Computed values

When Zr2CoAl8 (P4/mmm) is calculated with SCAN, the mean atomic volume is 16.2 Å^3/atom.

We ran DFT (r2SCAN) on the silver mercury gallium telluride AgHg2GaTe4 (I-42m) (biaxially strained by -2.4% in the (001) plane) (remark: without LO-TO splitting) and found that its highest optical phonon frequency at Γ is 195 cm-1.

When B11 TiAu (+1.6% [001] uniaxial strain) is calculated with DFT (PBEsol), the mean atomic volume is 16.5 Å^3/atom. In the lab, unstrained TiAu (Pm-3m) shows a volume of 17.23 Å³/atom (diffraction).

When the barium copper oxide BaCu2O3 (Cmmm) is calculated with DFT (PBEsol) (remark: doubtful: differences from other cells or methods may come from unequal k-meshes, smearings or other settings), the frequency of the highest optical mode at Γ in the computed cell is 613.7 cm-1.

When RbBeCl3 (Cmc21) is calculated with DFT (r2SCAN), the lowest ω_opt(Γ) (< 0 if imaginary) is 41.78 cm-1, the mean clamped-ion dielectric constant is 2.437 and the directionally averaged long-wavelength refractive index is 1.561.

We ran rMS-RPBEl on L10 AuCu (P4/mmm) (+2% [100] uniaxial strain) and found that its average DOS within approximately ±0.2 eV of the Fermi level is 0.275 states/eV per atom, its average v_F is 9.953 10⁵ m/s and its uniaxial stress (tension positive) is 1.335 GPa.

When the rubidium cadmium oxide Rb2CdO2 (I4/mmm) is calculated with DFT (PBEsol), the lowest ω_opt(Γ) (< 0 if imaginary) is 59.10 cm-1, the mean clamped-ion dielectric constant is 3.263, the average lattice thermal conductivity at 300 K is 1.977 W/(m·K), the lattice thermal conductivity perpendicular to the c axis at 300 K is 1.552 W/(m·K), the κ_ph ∥ c at 300 K is 2.828 W/(m·K) and the mean phonon thermal conductivity κ_ph at 300 K, excluding phonon-isotope scattering is 1.990 W/(m·K).

We ran hybrid DFT (HSE06) on Ga2B2As3Sb (R3m) (on the lattice of Ga2B2P3Sb) and found that its calculated E_g is 0.89 eV.

When the molybdenum nickel silicide MoNi2Si2 (P4/mbm) is calculated with hybrid DFT (HSE06) (remark: doubtful: it includes the strain energy of another functional's geometry), the ΔE_f is -0.47 eV per atom.

We ran DFT (PBEsol) on intermetallic NbAuAl2 (P4/mmm) and found that its directionally averaged resistivity–mean free path product is 14.31 10⁻¹⁶ Ω m², its ρ_0λ within the basal plane is 15.40 10⁻¹⁶ Ω m², its ρ × λ parallel to the c axis is 12.53 10⁻¹⁶ Ω m², its Poisson's ratio (Voigt–Reuss–Hill average) is 0.371, its longitudinal acoustic velocity (polycrystalline average) is 4.839 km s⁻¹ and its transverse sound velocity v_t of the polycrystalline aggregate is 2.189 km s⁻¹.

We ran DFT (r2SCAN) on beta-ZrSi (Cmcm) and found that its bulk modulus K is 149 GPa.

When the vanadium aluminum oxide VAlO2 (R-3m) is calculated with DFT (PBEsol), the average DOS within approximately ±0.2 eV of the Fermi level is 0.550 states/eV per atom, the average v_F is 2.850 10⁵ m/s, the shear modulus (VRH average) is 92.15 GPa, the aggregate Young's modulus Y (VRH) is 237.2 GPa, the elastic stiffness coefficient c11 is 268.7 GPa and the elastic stiffness coefficient c12 is 102.0 GPa.

We ran hybrid DFT (HSE06) on the vanadium nickel silicide V2NiSi2 (Immm) and found that its lowest ω_opt(Γ) (< 0 if imaginary) is 15.68 cm-1.

We ran r2SCAN+D4 on KCN (Pnma) and found that its ΔE_f is -0.32 eV per atom. As measured, KCN (Fm-3m) has a formation enthalpy of -112.63 kJ/mol (298 K).

We ran DFT (PBEsol) on intermetallic V2Ru3Zn (P4/mmm) (under uniaxial strain of -2.4% in the [001] direction, other dimensions fixed) and found that its lowest ω_opt(Γ) (< 0 if imaginary) is 125.0 cm-1.

When MgZnCdSe2Te (P1) is calculated with DFT (PBEsol), the mean bond length at the Cd site for 4-fold coordination is 2.696 angstrom.